At the GFN1-xTB (tight binding) level, ordered InAs₀.₅P₀.₅ [P4̄m2] (under biaxial strain of -2.4% in the (001) plane) shows a cell volume per atom of 26.8 Å³/atom.
According to SevenNet-0 (machine-learned potential), TaWMo₂ [Fm3̄m] has an arithmetic mean of the Voigt and Reuss shear moduli of 44.68 GPa, a VRH-averaged elastic modulus E of 126.6 GPa, an elastic constant C11 of 310.4 GPa, an elastic constant C12 of 225.0 GPa, an elastic constant C44 of 46.04 GPa and a Poisson's ratio (Voigt–Reuss–Hill average) of 0.417.
According to HSEsol, a 2D sheet of ZrSnS₄ has a calculated direct band gap of 1.653 eV.
At the PET-MAD-S 1.6 (machine-learned potential) level, In₂GaPAs₂ [P3m1] (remark: without LO-TO splitting) shows an ω_max(Γ) of 347 cm-1.
At the GGA-PBEsol level, LuBiTa2Se8 [Cm] shows a conduction-band effective mass of 0.35 m0.
At the AM05 level, TiPdZn2 [Fm-3m] (+1.6% uniaxial strain along [110]) shows a DOS within ~0.2 eV of EF of 0.493 states/eV per atom, an average Fermi velocity of 3.147 10⁵ m/s, a ΔE vs. the undeformed cell of 1.581 meV per atom and an axial stress under uniaxial loading (tensile positive) of 2.456 GPa.
At the GGA-PBEsol level, Ta₄Ag [I4/mmm] (keeping the W₄Ag lattice) shows a DOS within ~0.2 eV of EF of 0.976 states/eV per atom.
In the lab, Lu2Si2O7 (C2/m) shows an optical gap of 7.15 eV (10 K, exciton peak in synchrotron VUV luminescence excitation). According to B3LYP, Lu₂Si₂O₇ [C2/m] has a calculated E_gap of 6.74 eV.